Simulation summary

* Ruddlesden–Popper K2SrTa2O7, -3% uniaxial strain parallel to [110]: GGA-PBEsol mean atomic volume 14.1 Å³/atom; vs expt.: unstrained K2SrTa2O7 (I4/mmm): volume 14.42 Å³/atom (diffraction)
* Hf3Fe4Al (R-3m): LAK density of states within about 0.2 eV of the Fermi energy 0.542 states/eV per atom